Calculated properties

Q: What does MACE-MPA-0 (machine-learned potential) give for ordered PbS₀.₅Se₀.₅ (P4/mmm) (+2% uniaxial deformation along [001], cell otherwise fixed)?
A: The energy relative to the unstrained cell is 3.486 meV/atom and the uniaxial stress, positive in tension is 1.853 GPa.

Task: estimate the PET-OMAD-S+D3(BJ) (machine-learned potential) result for MgI₂O₆ (P3) (ε_biax = -0.8% in the (0001) plane) (remark: doubtful: it relaxed to a cell whose proportions differ from the given one's by over 8%).
Answer: volume 12.8 Å³ per atom

Task: estimate the LDA result for TaSTe (P-6m2) (remark: doubtful: it includes the strain energy of another functional's geometry).
Answer: formation energy -0.75 eV per atom

Task: estimate the SevenNet-0 (machine-learned potential) result for KLaHf₂O₆ (Pmm2).
Answer: shear modulus (Hill average) 72.26 GPa, Young's modulus (Hill average) 185.7 GPa, Poisson's ratio (Hill average) 0.285, longitudinal speed of sound in a polycrystal 5.691 km/s, transverse speed of sound in a polycrystal 3.120 km/s and elastic Debye temperature 428.5 K

Task: estimate the CHGNet 0.3.0+D3(BJ) (machine-learned potential) result for LiC (Immm) (ε_biax = -1.2% in the (001) plane).
Answer: volume 11.6 Å³ per atom
Experiment gives unstrained LiC (Immm) a volume of 11.99 Å³/atom (diffraction).

Q: What does PBE give for ordered Al₀.₅In₀.₅N (P3m1) (remark: doubtful)?
A: The mean electronic relative permittivity is 6.505 and the long-wavelength refractive index (mean over directions) is 2.550.

Q: What does PBE give for ordered Ge₀.₂₅Si₀.₇₅ (Fmm2) (remark: without LO-TO splitting)?
A: The highest zone-center phonon is 491 cm⁻¹.
When Ge0.25Si0.75 (diamond-type random alloy, Fd-3m) is measured, the highest zone-centre phonon is 502 cm⁻¹ (film, 300 K, Raman scattering).

Task: estimate the PBE0@PBE result for Li₃AlAs₂Mo₂O₁₄ (P-1) (ε_[001] = -1.2%, uniaxial).
Answer: calculated band gap 5.46 eV

Q: What does GFN1-xTB (tight binding) give for Ti₄FeS₈ (C2/m) (at p = 5 GPa) (remark: doubtful: it relaxed to a cell whose proportions differ from the given one's by over 8%)?
A: The volume is 15.2 Å³ per atom.
Measurements on Ti4FeS8 (C2/m) at ambient pressure find a volume of 17.82 Å³/atom (diffraction).

Q: What does MACE-MPA-0 (machine-learned potential) give for Sr2ZrTiO6 (P4/mmm)?
A: The volume is 13.5 Å³ per atom.

Task: estimate the PBE result for a two-dimensional (2D) nanosheet of Ge₃SSe₅.
Answer: density of states within about 0.2 eV of the Fermi level 0.219 states/eV per atom

Q: What does LDA (VWN) give for Nb₂VRe (P2/m) (ε_[010] = -1%, uniaxial)?
A: The calculated band gap is 0.00 eV.

Q: What does r2SCAN give for KLi₂BN₂ (I4/mmm) (ε_biax = +1% in the (110) plane)?
A: The calculated band gap is 4.03 eV.

Q: What does PBE give for Hf₃TaC₄ (Pm-3m)?
A: The formation energy is -0.93 eV per atom.

Task: estimate the PET-MAD-S 1.6 (machine-learned potential) result for Zr3GeO8 (I-42m) (+2% uniaxial strain along [110], other dimensions held).
Answer: energy relative to the unstrained cell 5.367 meV/atom and uniaxial stress, positive in tension 7.556 GPa

Q: What does PBE give for rock-salt AgCl (Fm-3m) (ε_biax = -1% in the (111) plane)?
A: The energy relative to the unstrained cell is 0.479 meV/atom and the mean in-plane stress, positive in tension is -0.315 GPa.